First-principles data

compound	symmetry	theory	remark	result	experimental value
NiCu2AuSn2	I4mm	PET-OMat-S (machine-learned potential)	-	elastic constant C44 52.01 GPa; Poisson's ratio (Hill average) 0.350; longitudinal speed of sound in a polycrystal 3.782 km/s; transverse speed of sound in a polycrystal 1.817 km/s; elastic Debye temperature 237.0 K	-
TaZrCSi	R3m, No. 160	MACE-MPA-0 (machine-learned potential)	-	elastic constant C44 44.55 GPa; Poisson's ratio (Hill average) 0.332; longitudinal speed of sound in a polycrystal 4.761 km/s; transverse speed of sound in a polycrystal 2.387 km/s; elastic Debye temperature 323.0 K	-
NbP	I41md	GGA-PBEsol	-	elastic constant C44 104.3 GPa; Poisson's ratio (Hill average) 0.269; longitudinal speed of sound in a polycrystal 7.275 km/s; transverse speed of sound in a polycrystal 4.088 km/s; elastic Debye temperature 542.7 K	C44 109 GPa (tetragonal non-centrosymmetric, single crystal, 77 K, ultrasound pulse-echo)
Zn2MgO3	P3m1, No. 156	MACE-MPA-0 (machine-learned potential)	-	elastic constant C44 37.91 GPa	-
Ni2PdCo3	P3m1, No. 156	MACE-MPA-0 (machine-learned potential)	-	elastic constant C44 89.38 GPa; Poisson's ratio (Hill average) 0.286; longitudinal speed of sound in a polycrystal 5.908 km/s; transverse speed of sound in a polycrystal 3.233 km/s; elastic Debye temperature 471.1 K	-
half-Heusler FeTaSb	-	PBE+U	-	elastic constant C44 72.19 GPa; Poisson's ratio (Hill average) 0.286; longitudinal speed of sound in a polycrystal 5.068 km/s; transverse speed of sound in a polycrystal 2.773 km/s; elastic Debye temperature 355.9 K	-
ordered Ta0.375Nb0.625N	P3m1, No. 156	MACE-MPA-0 (machine-learned potential)	-	elastic constant C44 127.2 GPa; Poisson's ratio (Hill average) 0.313; longitudinal speed of sound in a polycrystal 7.729 km/s; transverse speed of sound in a polycrystal 4.035 km/s; elastic Debye temperature 606.0 K	-
HgZnS2	P3m1	Stillinger-Weber (force field)	-	elastic constant C44 22.93 GPa; Poisson's ratio (Hill average) 0.354; longitudinal speed of sound in a polycrystal 4.498 km/s; transverse speed of sound in a polycrystal 2.139 km/s; elastic Debye temperature 254.5 K	-
NiPtCo	P3m1, No. 156	MACE-MPA-0 (machine-learned potential)	-	elastic constant C44 87.90 GPa; Poisson's ratio (Hill average) 0.301; longitudinal speed of sound in a polycrystal 5.109 km/s; transverse speed of sound in a polycrystal 2.726 km/s; elastic Debye temperature 386.1 K	-
LuAg	Pm-3m	GGA-PBE	-	elastic constant C44 39.30 GPa; Poisson's ratio (Hill average) 0.314; longitudinal speed of sound in a polycrystal 3.335 km/s; transverse speed of sound in a polycrystal 1.737 km/s; elastic Debye temperature 204.6 K	-
ordered InSe0.75S0.25	P3m1, No. 156	PET-OMAD-S+D3(BJ) (machine-learned potential)	-	elastic constant C44 15.90 GPa; Poisson's ratio (Hill average) 0.283	-
Li2PbSrH6	P4/mmm	PET-OMat-S (machine-learned potential)	-	elastic constant C44 31.55 GPa	-
AlSc6N7	R-3m, No. 166	PET-OMAD-S (machine-learned potential)	-	elastic constant C44 147.5 GPa; Poisson's ratio (Hill average) 0.190; longitudinal speed of sound in a polycrystal 9.640 km/s; transverse speed of sound in a polycrystal 5.964 km/s; elastic Debye temperature 888.0 K	-
AlIn2Sb3	I-4m2, No. 119	GGA-PBE	-	elastic constant C44 28.38 GPa; Poisson's ratio (Hill average) 0.269; Vickers hardness (empirical estimate) 3.366 GPa; longitudinal speed of sound in a polycrystal 3.766 km/s; transverse speed of sound in a polycrystal 2.118 km/s; elastic Debye temperature 215.2 K	-
MnFeCoNi	P4mm	PET-OMat-S (machine-learned potential)	-	elastic constant C44 143.6 GPa; Poisson's ratio (Hill average) 0.062; longitudinal speed of sound in a polycrystal 4.919 km/s; transverse speed of sound in a polycrystal 3.362 km/s; elastic Debye temperature 492.8 K	MnFeCoNi (Fm-3m): Poisson's ratio 0.22 (polycrystal)
β-LiAg	Pm-3m, No. 221	GGA-PBE	-	elastic constant C44 30.23 GPa	-
La2PN	P4/mmm, No. 123	optB88-vdW	-	elastic constant C44 45.68 GPa; Poisson's ratio (Hill average) 0.233; longitudinal speed of sound in a polycrystal 5.260 km/s; transverse speed of sound in a polycrystal 3.105 km/s; elastic Debye temperature 356.9 K	-
Zn2PBr	R3m	PBE+D3(BJ)	doubtful	elastic constant C44 5.86 GPa; Poisson's ratio (Hill average) 0.337	-
AlInCu2O4	P-3m1, No. 164	MACE-MPA-0 (machine-learned potential)	-	elastic constant C44 23.81 GPa	-
SnPtCdLi	F-43m, No. 216	GGA-PBEsol	-	elastic constant C44 56.51 GPa; Poisson's ratio (Hill average) 0.363	-
AlGaIn2O6	R3, No. 146	SevenNet-0 (machine-learned potential)	-	elastic constant C44 62.33 GPa; Poisson's ratio (Hill average) 0.324; longitudinal speed of sound in a polycrystal 6.523 km/s; transverse speed of sound in a polycrystal 3.329 km/s; elastic Debye temperature 495.8 K	-
B2NP	R3m, No. 160	GGA-PBEsol	-	elastic constant C44 177.2 GPa; Poisson's ratio (Hill average) 0.175; Vickers hardness (empirical estimate) 27.88 GPa; longitudinal speed of sound in a polycrystal 12.14 km/s; transverse speed of sound in a polycrystal 7.625 km/s; elastic Debye temperature 1215 K	-
Mo (molybdenum)	-	WC	-	elastic constant C44 105.1 GPa; Poisson's ratio (Hill average) 0.305; longitudinal speed of sound in a polycrystal 6.558 km/s; transverse speed of sound in a polycrystal 3.471 km/s; elastic Debye temperature 463.7 K	C44 109 GPa (body-centered cubic, quoted earlier experiment), Poisson's ratio 0.293 (fiber), longitudinal speed of sound 6.29 km/s (293 K), transverse speed of sound 3.4 km/s (293 K), Debye temperature 460 K (calorimetric, natural isotopic composition)
TiN (titanium mononitride)	-	GGA-PBE	-	elastic constant C44 163.0 GPa; Poisson's ratio (Hill average) 0.228; longitudinal speed of sound in a polycrystal 9.936 km/s; transverse speed of sound in a polycrystal 5.900 km/s; elastic Debye temperature 914.7 K	C44 163 GPa (cubic), Poisson's ratio 0.25, longitudinal speed of sound 9.4 km/s (Brillouin scattering), transverse speed of sound 5.72 km/s (Brillouin scattering), Debye temperature 636 K (B1, calorimetric, computed per mole of metal atoms only, low-temperature specific heat)
ScAsSe2Te	R3m, No. 160	PET-OMat-S+D3(BJ) (machine-learned potential)	-	elastic constant C44 37.67 GPa; Poisson's ratio (Hill average) 0.237	-
Zn4S2SeTe	P3m1, No. 156	SevenNet-0+D3(BJ) (machine-learned potential)	-	elastic constant C44 16.11 GPa; Poisson's ratio (Hill average) 0.366; longitudinal speed of sound in a polycrystal 4.306 km/s; transverse speed of sound in a polycrystal 1.982 km/s; elastic Debye temperature 235.9 K	-
PbBi	P4/mmm	SevenNet-0 (machine-learned potential)	-	elastic constant C44 6.66 GPa; Poisson's ratio (Hill average) 0.445; longitudinal speed of sound in a polycrystal 2.202 km/s; transverse speed of sound in a polycrystal 0.696 km/s; elastic Debye temperature 74.33 K	-
MgCo4Ge	P-6m2, No. 187	SevenNet-l3i5 (machine-learned potential)	-	elastic constant C44 29.02 GPa; Poisson's ratio (Hill average) 0.336; longitudinal speed of sound in a polycrystal 5.365 km/s; transverse speed of sound in a polycrystal 2.666 km/s; elastic Debye temperature 388.7 K	-
ordered Cd0.5Zn0.5S	P3m1, No. 156	PET-OMAD-S (machine-learned potential)	-	elastic constant C44 20.08 GPa; Poisson's ratio (Hill average) 0.342; longitudinal speed of sound in a polycrystal 4.598 km/s; transverse speed of sound in a polycrystal 2.253 km/s; elastic Debye temperature 269.3 K	-
Hg3S2Te	P3m1, No. 156	Stillinger-Weber (force field)	-	elastic constant C44 17.67 GPa; Poisson's ratio (Hill average) 0.357; longitudinal speed of sound in a polycrystal 3.154 km/s; transverse speed of sound in a polycrystal 1.485 km/s; elastic Debye temperature 164.7 K	-
Al2GaIn4Sb7	R3m, No. 160	MACE-MPA-0 (machine-learned potential)	-	elastic constant C44 17.01 GPa	-
KCu3O2	R-3m	SevenNet-l3i5 (machine-learned potential)	-	elastic constant C44 3.36 GPa; Poisson's ratio (Hill average) 0.449; longitudinal speed of sound in a polycrystal 3.682 km/s; transverse speed of sound in a polycrystal 1.118 km/s; elastic Debye temperature 146.2 K	-